BaNdO(BO3) (P-62m, no. 189) was studied in HSE06 (remark: 4f levels left out), where its calculated lowest direct bandgap equals 4.90 eV.

Within HSE06, KNaTi2O5 (Cm) is found to have a calculated lowest direct bandgap of 5.11 eV.

CaZn2N2 (P-3m1) was studied in HSE06, where its calculated lowest direct bandgap equals 1.86 eV, its mass density equals 5.36 g/cm3 and its energy above the lowest-energy combination of other phases equals -52 meV/atom. Measurements on it find a band gap of 1.9 eV (crystalline CaZn2N2, powder, 300 K, optical absorption).

ordered Ga0.5Al0.5As (P-4m2, no. 115) was studied in HSE06, where its calculated lowest direct bandgap equals 1.99 eV.

Within HSE06, CeTiO4 (I4_1/amd, no. 141) is found to have a calculated lowest direct bandgap of 3.45 eV.

GaNH2 (P3m1, no. 156) was studied in HSE06+D3, where its calculated lowest direct bandgap equals 4.97 eV, its mass density equals 3.57 g/cm3 and its energy above the lowest-energy combination of other phases equals 33 meV/atom.

Within HSE06, NaH3S2 (C2/m, no. 12) is found to have a calculated lowest direct bandgap of 4.55 eV.

Within HSE06, RbTlH2S2 (Pm, no. 6) is found to have a calculated lowest direct bandgap of 2.73 eV, a mass density of 3.81 g/cm3 and an energy above the lowest-energy combination of other phases of 10 meV/atom.